Computed values

With r²SCAN+D3(BJ), we obtain for Al3Cu2PdZr2Sc (Amm2) a volume of 16.6 Å³/atom.
With Hartree-Fock+SOC, we obtain for LiAlI4 (lithium aluminum iodide) (I-4) a volume of 52.1 Å³/atom.
Calculations on Be2Si2P3Sb (C2) with SCAN+rVV10 yield a volume of 18.2 Å³/atom.
Calculations on K2Na2SSe (P4mm) with HSE06 yield a volume of 29.8 Å³/atom.
Calculations on PbLaKF6 (P3) with HSE06 yield a volume of 15.9 Å³/atom.
Calculations on Mo3WC4 (P-6m2) with AM05 yield a volume of 10.1 Å³/atom.
With HSE06+D3(BJ), we obtain for TiZr2SSe5 (Cm) a volume of 22.3 Å³/atom.
With MACE-MPA-0+D3(BJ) (machine-learned potential), we obtain for InGaS3 (Cmc21) (-3% uniaxial strain along [100]) a volume of 21.7 Å³/atom.
With vdW-DF-C09, we obtain for AlCu2Ni (F-43m) a volume of 11.6 Å³/atom.
Calculations on La6Te4SO (C2/m) (pressure: 2 GPa) with r²SCAN yield a volume of 28.6 Å³/atom.
With SCAN, we obtain for AuCaBaSb (F-43m) a volume of 30.7 Å³/atom.
With HSE06, we obtain for K2PdS2 (Cmc21) a volume of 25.1 Å³/atom.
With GAM, we obtain for Sc2MgGeO6 (P-3m1) ((0001) plane strained biaxially by +1.6%) a volume of 12.9 Å³/atom.
Calculations on ZnVTi2 (P4/mmm) with r²SCAN yield a volume of 15.3 Å³/atom.
With HSE06, we obtain for cubic niobium stannide (ε_[111] = -2%, uniaxial) a volume of 18.5 Å³/atom. When unstrained Nb3Sn (Pm-3n) is measured, the volume is 18.64 Å³/atom (diffraction).
Calculations on Cd7S4Te3 (Imm2) with SOGGA yield a volume of 28.2 Å³/atom.